GFN1-xTB (tight binding) gives AuCuAg<sub>12</sub> in Cmmm a mean atomic volume of 18.6 A^3/atom.
PBEsol gives RuIr3Co in C2/m a mean atomic volume of 13.3 A^3/atom.
r²SCAN+D3(BJ) predicts that Bi6Te7S in Cm has a mean atomic volume of 33.6 A^3/atom.
WC gives PbGe3STe3 in Cm a mean atomic volume of 26.0 A^3/atom.
SevenNet-l3i5 (machine-learned potential) gives Zr2Ni2Ag in P4/mbm a mean atomic volume of 16.6 A^3/atom.
r²SCAN+D3(BJ)-ATM predicts that Y<sub>5</sub>Ge<sub>4</sub> in C2/m has a mean atomic volume of 23.5 A^3/atom. When Y5Ge4 (Pnma) is measured, the volume is 24.04 Å³/atom (298 K, diffraction).
PBEsol predicts that Hf2ZrNi4Si4 in Immm has a mean atomic volume of 13.8 A^3/atom.
PET-MAD-S 1.6 (machine-learned potential) gives NbZnF<sub>6</sub> in R-3 a mean atomic volume of 13.3 A^3/atom.
optB88-vdW gives WSiGe in P3212 a mean atomic volume of 14.7 A^3/atom.
PBEsol gives Zn<sub>5</sub>S<sub>4</sub>Te in I-4 a mean atomic volume of 20.7 A^3/atom.
PBEsol gives BiAgSr in P4/nmm a mean atomic volume of 28.8 A^3/atom. Experimentally, BiAgSr (P63/mmc) has a volume of 29.10 Å³/atom (diffraction).
SevenNet-0 (machine-learned potential) predicts that Cu<sub>2</sub>Ce<sub>2</sub>O<sub>2</sub>TeS in Imma has a mean atomic volume of 17.8 A^3/atom.
PBEsol gives PtRhGe in F-43m a mean atomic volume of 15.7 A^3/atom.
PBEsol predicts that Zn<sub>5</sub>Sc<sub>6</sub>Si in Cmmm has a mean atomic volume of 17.8 A^3/atom.
r2SCAN gives MoW<sub>2</sub>Ge<sub>2</sub>Si<sub>4</sub> in I4mm a mean atomic volume of 13.9 A^3/atom.
MACE-MPA-0+D3(BJ) (machine-learned potential) gives BaZnO2 in Pna21 a mean atomic volume of 17.6 A^3/atom. As measured, BaZnO2 (P3121) has a volume of 17.00 Å³/atom (diffraction).
HSE06 predicts that FeBi2SnO6 in P21/c has a mean atomic volume of 12.9 A^3/atom.
PBEsol predicts that B2 TbMg has a mean atomic volume of 26.7 A^3/atom. Experiment gives TbMg (Pm-3m) a volume of 26.96 Å³/atom (diffraction).
r2SCAN predicts that Ti<sub>2</sub>V<sub>2</sub>O<sub>7</sub> in C2/m has a mean atomic volume of 12.0 A^3/atom.
r2SCAN predicts that IrFeRuSi in F-43m has a mean atomic volume of 12.9 A^3/atom.
PBEsol gives Pd<sub>4</sub>ZrHf<sub>2</sub>As<sub>4</sub> in I-42m a mean atomic volume of 19.7 A^3/atom.
SevenNet-0 (machine-learned potential) gives AgPt<sub>2</sub>Sc<sub>4</sub> in R-3m a mean atomic volume of 20.3 A^3/atom.
r²SCAN+D3(BJ) gives Na3ScF6 in P21/c a mean atomic volume of 12.7 A^3/atom. In experiments on it, the volume is 13.20 Å³/atom (diffraction).
PBEsol gives L10 FeNi a mean atomic volume of 10.9 A^3/atom. As measured, it has a volume of 11.49 Å³/atom (diffraction).